Computed values

crystal	space group	system	functional	remark	result	measured
fluorite CdF2	Fm-3m	(110) surface, 7.5 Å film	optB86b-vdW	-	ionization energy 7.50 eV	CdF2 (Fm-3m): ionisation energy = 11.7 eV (photoemission threshold, UPS)
RhCo	P-6m2, No. 187	-	PET-OMat-S (machine-learned potential)	-	lowest optical phonon at the zone centre (negative if imaginary) 163.2 cm⁻¹	-
BaSrAlNbO6	I4/mmm, No. 139	-	SevenNet-l3i5 (machine-learned potential)	-	volume 12.9 Å³/atom	-
Cs2TiGe3O9	P6_3/m, No. 176	neutral O-site vacancy (next to 2 Ge), supercell of 30 atoms	HSE06 hybrid DFT	-	calculated widest gap near the Fermi level 3.576 eV; calculated gap between filled and empty levels 3.576 eV	-
α-tungsten carbide	-	Ta on the W site, sublattice concentration 1/18	DFT (PBE)	-	density of states within about 0.4 eV of the Fermi level 0.185 states/eV per atom	-
SrPtIn2	Cmcm, No. 63	(001) face, film 12.0 angstroms in thickness	DFT (PBE)	-	work function 3.83 eV	-
RbBSe3	P21/c	(010) surface, 18.4 Å film	revPBE+D3(BJ)	doubtful: it includes the strain energy of another functional's geometry	surface energy 0.31 J/m2	-
NaCu2	Fd-3m, No. 227	neutral Na-site vacancy, supercell of 48 atoms	r2SCAN meta-GGA	-	mean outward shift of the defect site's first shell of neighbours -0.036 Å; largest shift of a host atom 0.148 Å	-
In6As5Sb	Cm	(010) surface, 19.6 Å film	DFT (PBEsol)	-	mean distance to the nearest neighbour 2.638 Å; distance between the film's outermost nuclei 18.01 Å; shortest distance between two atoms 2.607 Å	-
chromium(II) bromide	C2/m, No. 12	-	PBE+D3(BJ)	not the ground state	lattice constant a 7.058 Å; lattice constant b 3.621 Å; lattice constant c 6.157 Å; density 4.486 g/cm³; mean distance to the nearest neighbour 2.527 Å; β of the conventional cell 94.83 °	a = 7.099 Å (monoclinic ribbon-chain layered, distorted CdI2-type, single crystal, 100 K, single-crystal XRD, on the paper's own axes), density = 4.236 g/cm³ (monoclinic, 298 K)
Ga3PAsSb	P3m1, No. 156	Sn on the Ga site (next to 1 As and 3 P), sublattice concentration 1/12	DFT-LDA	doubtful	net spin moment of the cell 0.000 μB; largest spin moment on one atom 0.000 μB	-
Ga3Al2P4As	Imm2	-	DFT-LDA	-	calculated widest gap near the Fermi level 1.296 eV; calculated gap between filled and empty levels 1.296 eV	-
Sc2TaNbO8	Immm, No. 71	-	DFT (PBEsol)	-	energy of formation -3.16 eV/atom	-
Cu2InGaO4	P2/m, No. 10	neutral native Cu interstitial, supercell of 32 atoms	DFT (PBEsol)	-	largest shift of a host atom 0.475 Å	-
copper aluminum oxide	Pna2_1, No. 33	(100) face, film 10.4 angstroms in thickness	DFT (PBEsol)	-	mean distance to the nearest neighbour 1.771 Å; distance between the film's outermost nuclei 9.467 Å; shortest distance between two atoms 1.692 Å	-
In2TaVO8	Amm2	-	PET-OMAD-S (machine-learned potential)	-	volume 14.2 Å³/atom	-
PbCdSSe	R3m, No. 160	-	DFT-LDA	-	calculated band gap 0.55 eV	-
Sb4SeTe5	C2/m, No. 12	(010) face, film 4.2 angstroms in thickness	DFT (PBEsol)	-	ionization energy 4.84 eV	-
Cd2In2AlGaO8	C2/m	-	revPBE+D3(BJ)	-	mean electron mass 0.19 m_e	-
Ba2GeSi	-	(010) film, about 8 Å thick (on the ordered crystal's own axes), with Sb for the outermost Si	DFT (PBEsol)	-	work function 3.21 eV	-
Ag5CuSn2	Pm, No. 6	Au on the Ag site (site 3 of 5), 20% Au substitution	DFT (PBE)	-	density of states within about 0.4 eV of the Fermi level 0.259 states/eV per atom	-
germanium nitride	-	thin film exposing the (0001) face, slab thickness of about 8 Å	DFT-LDA	-	electron affinity 5.58 eV	-
Zr2TiSi3O12	P2, No. 3	-	rigid-ion Morse (force field)	-	volume 15.6 Å³/atom	-
CoNi2	P-3m1, No. 164	(0001) face, film 12.0 angstroms in thickness	r2SCAN meta-GGA	-	density of states within about 0.2 eV of the Fermi level 0.959 states/eV per atom; spin polarisation near the Fermi level -69.99 %; largest spin moment on one atom 1.922 μB	-